First-principles data

Crystal; Symmetry; Case; measured; Functional; Remark; Result
In2GeTe; I-42d, #122; +0.8% biaxial strain in the (001) plane; -; PET-MAD-S 1.6 (machine-learned potential); -; mean atomic volume 32.7 A^3/atom
Fe3GaSi2; P6/mmm, #191; -0.8% biaxial strain in the (0001) plane; -; PET-OMat-S (machine-learned potential); -; "frequency of the highest optical mode at Γ in the computed cell 460.0 1/cm; E(ε) − E(0) 2.587 meV/atom; mean in-plane stress (negative in compression) -3.900 GPa"
Cs2SnCl4I2; I4/mmm; -; -; PBEsol; doubtful; "relative permittivity εr (electronic contribution, averaged over directions) 3.661; direction-averaged n(0) 1.913"
In4GaAlP2As4; P1, #1; -; -; PBEsol; -; "direction-averaged hole mass mh (harmonic mean) 0.111 m_0; isotropic shear modulus μ (Hill approximation) 31.96 GPa; aggregate Young's modulus Y (VRH) 82.09 GPa; frequency of the highest optical mode at Γ in the computed cell 375.4 1/cm; E_mix (ref. Ga5AlP2As4 and In5AlP2As4, both R3) 6.829 meV/atom; Poisson's ratio (Voigt–Reuss–Hill average) 0.284"
Mn2YBiO6; R3, #146; -; -; r2SCAN+rVV10; -; largest on-site spin moment 3.820 μB
CdCN2; I-42d, #122; +1.5% biaxial strain in the (100) plane, other dimensions held; -; PET-OMAD-S+D3(BJ) (machine-learned potential); -; "E(ε) − E(0) 3.735 meV/atom; mean in-plane stress (negative in compression) 2.517 GPa"
HfCuGa; Immm, #71; -; -; r2SCAN; -; mean atomic volume 16.0 A^3/atom
Zr2Ag3; I4/mmm; -; -; r2SCAN+D3(BJ)-ATM; -; density of states within about 0.2 eV of the Fermi energy 0.980 states/eV per atom
ScHf4Ti; Amm2, #38; +1.2% biaxial strain in the (100) plane; -; r2SCAN; -; "longest Hf bond length in the first coordination shell 3.282 Å; out-of-plane strain normal to (100) -0.798 %"
half-Heusler LuNiSb; F-43m; at 4 GPa; LuNiSb (F-43m) at ambient pressure: longitudinal speed of sound 4.5 km/s (polycrystal, 295 K, ultrasonic pulse measurement), transverse speed of sound 2.585 km/s (polycrystal, 295 K, ultrasonic pulse measurement); PBEsol; -; "Poisson's ratio (Voigt–Reuss–Hill average) 0.252; polycrystalline longitudinal sound velocity 4.654 km s⁻¹; transverse sound velocity vt of the polycrystalline aggregate 2.679 km s⁻¹; Debye temperature from elastic wave velocities 331.7 K"
LaTiNO2; I212121; -; -; r2SCAN+D3(BJ); -; mean atomic volume 12.2 A^3/atom
Nb2FePtSn2; I-42d; -; -; r2SCAN; doubtful; CBM effective mass 0.29 m_0
BeCdGe2P4; I-4, #82; -; -; TM; doubtful; CBM effective mass 0.43 m_0
Ti4InO2S; P-6m2, #187; -; -; r2SCAN; -; mean atomic volume 13.4 A^3/atom
TeSe; C2, #5; -; -; PBEsol; -; "mean bond length at the Te site for 2-fold coordination 2.671 Å; mean bond length at the Se site for 2-fold coordination 2.671 Å"
Ta2VN3; P63/mmc; -; -; HSE06; -; formation energy per atom -1.00 eV per atom
1T-TiS2; -; +2% uniaxial strain along [11-20], other dimensions held; -; r2SCAN+D3(BJ); -; "average distance from each atom to its closest neighbor 2.413 Å; minimum first-shell distance around Ti 2.413 Å; longest Ti bond length in the first coordination shell 2.430 Å"
LaYO3; P-3m1, #164; +1% uniaxial strain along [0001]; -; PBEsol; -; "E(ε) − E(0) 0.413 meV/atom; uniaxial stress σ (positive in tension) 1.084 GPa"
PbZrP2O8; P-3m1, #164; -; -; PBEsol; -; bulk modulus B0 79 GPa
LaRhGe3; I4mm; -; -; r2SCAN; -; lowest Γ-point phonon frequency excluding acoustic modes (imaginary reported as negative) 99.82 1/cm
ScNbO4; C2/m; -; -; r2SCAN; -; "polycrystalline longitudinal sound velocity 7.667 km s⁻¹; transverse sound velocity vt of the polycrystalline aggregate 3.657 km s⁻¹; Debye temperature from elastic wave velocities 510.9 K"
GaBiS2; P2/c, #13; -; -; PBEsol; -; density of states within about 0.4 eV of the Fermi energy 0.124 states/eV per atom
Sr2IrH5; I4mm, #107; -; -; PET-OMAD-S (machine-learned potential); -; "isotropic shear modulus μ (Hill approximation) 30.22 GPa; aggregate Young's modulus Y (VRH) 73.91 GPa; elastic stiffness c11 79.48 GPa; elastic stiffness c12 38.13 GPa; elastic stiffness c13 20.15 GPa; elastic stiffness c33 84.97 GPa"
ScInAlN3; P3m1, #156; -; -; HSE12; -; theoretical bandgap energy 3.25 eV
ZrHfSe4; C2/m, #12; -; -; r2SCAN+rVV10; -; theoretical bandgap energy 0.67 eV
Sc3GaN; Pm-3m, #221; -; -; HSE06; -; density of states within about 0.2 eV of the Fermi energy 0.376 states/eV per atom
CdHg3S2Te2; Amm2, #38; -; -; HSE06; -; mean atomic volume 30.3 A^3/atom
CaAu2P4; I4/mmm, #139; -; -; r2SCAN; -; formation energy per atom -0.23 eV per atom
Zr3CuZn2; P4/mmm; -; -; r2SCAN; -; lowest Γ-point phonon frequency excluding acoustic modes (imaginary reported as negative) 92.73 1/cm
SrPt2Zn3; P6/mmm; -; -; PBEsol; -; "elastic stiffness c33 230.2 GPa; elastic stiffness c44 47.03 GPa; unscreened plasma energy averaged over polarisation directions 6.323 eV; basal-plane Drude plasma energy ħω_p 5.088 eV; c-axis unscreened plasma energy 8.256 eV; ⟨ρλ⟩ (orientational average) 10.84 10⁻¹⁶ Ω m²"
LaAgCdP2; P3m1; -; -; PBEsol; doubtful; "relative permittivity εr (electronic contribution, averaged over directions) 16.41; direction-averaged n(0) 4.051"
Ge3Sn11; R3m, #160; -; -; PBEsol; -; density of states within about 0.4 eV of the Fermi energy 0.120 states/eV per atom